Computed values

Formula; Symmetry; System; Theory; Remark; Result; experiment
C54 titanium disilicide; Fddd; -; GGA-PBE; -; "lattice constant a 4.802 Å; lattice constant b 8.262 Å; lattice constant c 8.567 Å"; a = 4.8, b = 8.268, c = 8.552 Å (diffraction, on the paper's own axes)
tetragonal ZrCuInBi; P4/nmm; -; PW91; -; density of states within about 0.2 eV of the Fermi level 0.437 states/eV per atom; -
α-cristobalite silicon(IV) oxide; -; (001) surface plane, 8.7 Å film; GGA-PBEsol; -; surface energy 2.0 J/m2; SiO2 (amorphous): mean surface energy 0.26 J/m² (siloxane (Si-O-Si) surface)
orthorhombic Hg2ZnSeTe2; Imm2; (100) surface plane, 8.8 Å film; GGA-PBEsol; -; calculated band gap 0.7 eV; -
cubic TiCo2Mn; Fm-3m; neutral cobalt antisite on the manganese site (Co_{Mn}), 32-atom cell; LDA; doubtful; "density of states within about 0.4 eV of the Fermi level 0.858 states/eV per atom; net spin moment of the cell 34.86 μB"; -
AlB2-type niobium diboride; P6/mmm; -; PET-MAD-S 1.6 (machine-learned potential); -; highest zone-centre vibration of the computed cell 758.6 cm⁻¹; -
SrCaTe2; P4/mmm; (110) surface, 19.4 Å film; PBEsol+D3(BJ); -; ionization energy 4.4 eV; -
IrSn4; Ccce; (001) surface, 9.5 Å film; GGA-PBEsol; -; work function 4.3 eV; -
hexagonal MgLaTl; P-62m; -; GGA-PBE; -; volume 29 Å³/atom; volume 28.07 Å³/atom (diffraction)
Hf2Sn2S5O3; Cm; -; r²SCAN; -; volume 19 Å³/atom; -
cubic Ru3RhAl4; Im-3m; rhodium-site platinum (Pt_{Rh}), 1 in 4; LDA; -; substitution energy -0.4 eV; -
YAl3In2N6; P3m1; C substituting for N (site 1 of 6), 1 in 24; GGA-PBE; doubtful: it includes the strain energy of another functional's geometry; substitution energy 4.2 eV; -